First-principles data

With r2SCAN, we obtain for rhombohedral Br3 K1 Mg1 in R3m, rhombohedral a net spin moment of 0.00 μB per atom. With PBE, we obtain for Na4ICl3 in P63/mmc a net spin moment of 0.00 μB per atom. Calculations on tetragonal lanthanum copper oxyselenide in P4/nmm, tetragonal with HSE06 yield a net spin moment of 0.00 μB per atom. With PBE, we obtain for tetragonal Ca2 Eu2 O1 Sb2 in I4/mmm, tetragonal a net spin moment of 2.00 μB per atom. Calculations on Ba2CoH5 in I4mm with r2SCAN yield a net spin moment of 0.00 μB per atom. With r2SCAN+rVV10, we obtain for NaTlBr2 in I41/amd a net spin moment of 0.00 μB per atom. With r2SCAN, we obtain for K2Cu2ZnO4 in I4/mmm a net spin moment of 0.00 μB per atom. Calculations on LiLuGa4 in P-6m2 with r2SCAN yield a net spin moment of 0.00 μB per atom. Measurements on SrCoO3 (Pm-3m) find a saturation moment per atom of 0.5 μB (cubic perovskite). With r2SCAN, we obtain for cubic perovskite SrCoO3 in Pm-3m a net spin moment of 0.60 μB per atom. Calculations on monoclinic C1 K2 S3 in C2/m, monoclinic with r2SCAN yield a net spin moment of 0.00 μB per atom. With r2SCANh, we obtain for rhombohedral ordered Ga₀.₅Al₀.₅P in R3m, rhombohedral a net spin moment of 0.00 μB per atom. With PBE, we obtain for orthorhombic Bi3 K1 Mg4 in Cmcm, orthorhombic a net spin moment of 0.00 μB per atom.